First-principles data

Formula	Space group	Case	Functional	Remark	Result	lab value
KTlIn$_{2}$Se$_{4}$	P4/mcc	-	r²SCAN+rVV10	-	average volume per atom 27.9 Å³/atom	-
Mn3CoAs4	P-3m1	-	DFT (r2SCAN)	-	maximum atomic magnetic moment μ$_{max}$ 3.77 Bohr magnetons; saturation magnetisation μ_0M_s 1.04 T; Fermi-level spin polarization magnitude 32 %; energy of the lowest non-ferromagnetic order relative to the ferromagnetic state 27 meV per magnetic atom	-
SrInSnBr$_{5}$	P2$_{1}$/c	-	r²SCAN+rVV10	-	average volume per atom 30.9 Å³/atom	-
Zr$_{3}$SiC$_{2}$	P6$_{3}$/mmc	-	DFT (r2SCAN)	-	crystal density 5.93 g/cm3; energy above the lowest-energy combination of other phases 76 meV per atom; energy of cohesion 7.08 eV per atom; N(E$_{F}$) 0.28 per eV per atom	-
LaTaNi$_{2}$Si$_{2}$	P6$_{3}$/mmc	-	DFT (r2SCAN)	-	shear modulus 74 GPa; Young modulus 188 GPa	-
TaW$_{2}$As	P4/nmm	-	DFT (r2SCAN)	-	bulk modulus B 151 GPa	-
MnO$_{2}$ (manganese(IV) oxide)	Pbcn	-	r²SCAN+U	-	average volume per atom 9.1 Å³/atom	MnO2 (P42/mnm): volume = 9.25 Å³/atom (diffraction)
Hg$_{3}$Ga$_{2}$S$_{6}$	C2	spin-paired calculation	DFT (r2SCAN)	-	ΔE$_{f}$ -0.48 eV per atom	-
Ge$_{2}$P$_{2}$Se$_{6}$	R$\bar{3}$	-	r²SCAN+rVV10	-	average volume per atom 25.0 Å³/atom	-
RhZnP	Pnma	(112) surface	DFT (r2SCAN)	perhaps lowered by a distortion	surface energy σ 0.74 J m⁻²	-
Na$_{2}$SrC$_{3}$	I4/mmm	-	DFT (r2SCAN)	-	ΔE$_{f}$ 0.09 eV per atom	-
LiAgSc2O4	P-3m1	-	DFT (r2SCAN)	-	average volume per atom 11.9 Å³/atom	-
Ca$_{2}$Ti$_{3}$Ge$_{4}$	P2$_{1}$/c	-	DFT (r2SCAN)	-	ΔE$_{f}$ -0.68 eV per atom	-
NaYMnWO$_{6}$	Pc	-	hybrid DFT (HSE06)	-	ΔE$_{f}$ -2.51 eV per atom	-
fergusonite YNbO4	C2/c	-	DFT (LDA)	-	magnetization M 0.00 μ_B/atom	-
Ra$_{9}$Pd$_{6}$O$_{2}$	R$\bar{3}$	-	DFT (r2SCAN)	-	bulk modulus B 28 GPa	-